Computed values

aluminum orthotantalate (space group I-4m2, No. 119), -3% biaxial strain in the (001) plane
functional: PBE
volume: 11 Å³/atom
expt.: unstrained AlTaO4 (C2/m): volume = 11.73 Å³/atom (diffraction)

ordered Hf0.75Ti0.25O2 (space group P-43m, No. 215)
functional: SevenNet-l3i5 (machine-learned potential)
volume: 11 Å³/atom

Cs1 F6 Fe1 Sc1 (space group Imma, No. 74)
functional: PBE+U
volume: 18 Å³/atom

C1 Fe3 Sn1 (space group Pm-3m, No. 221)
functional: r2SCAN
volume: 11 Å³/atom

Ba1 Hf1 O6 Sr1 Zr1 (space group Pmmm, No. 47), at 10 GPa
functional: SevenNet-l3i5+D3(BJ) (machine-learned potential)
volume: 14 Å³/atom

Mo1 S1 Se1 (space group P-6m2, No. 187), +0.75% biaxial strain in the (0001) plane
functional: PBE+D3(BJ)
volume: 19 Å³/atom

Hf3 S1 Se5 (space group P3m1, No. 156)
functional: PBE+D3(BJ)
volume: 24 Å³/atom

Ga2 In1 O6 Y1 (space group R3, No. 146), +1% biaxial strain in the (10-10) plane
functional: PBE
volume: 12 Å³/atom

Co2 Cu2 Ni1 (space group R3m, No. 160), -0.5% biaxial strain in the (0001) plane
functional: PBEsol
volume: 11 Å³/atom

magnesium manganese(III) oxide (space group Fd-3m, No. 227)
functional: LDA
volume: 9 Å³/atom
expt.: MgMn2O4 (I41/amd): volume = 10.88 Å³/atom (diffraction)

Er1 Hf4 Mn5 Sn5 (space group R3m, No. 160)
functional: PBE
volume: 22 Å³/atom

Cu2CrNiO4 (space group P2/c)
functional: PBE+U
volume: 11 Å³/atom

rock-salt indium mononitride (space group Fm-3m, No. 225), +0.8% uniaxial strain along [001]
functional: rSCAN
volume: 13 Å³/atom
expt.: unstrained InN (P63mc): volume = 15.39 Å³/atom (diffraction)

As1 F1 Sr2 (space group P4/mmm, No. 123), -1% biaxial strain in the (001) plane
functional: SevenNet-l3i5 (machine-learned potential)
volume: 26 Å³/atom

rock-salt lanthanum monoarsenide (space group Fm-3m, No. 225), -2.4% biaxial strain in the (001) plane
functional: PBE+D3(BJ)
volume: 28 Å³/atom
expt.: unstrained LaAs (Fm-3m): volume = 29.09 Å³/atom (diffraction)

Al2 Ba1 O6 Sn1 (space group R32, No. 155), at 5 GPa
functional: PBEsol
volume: 11 Å³/atom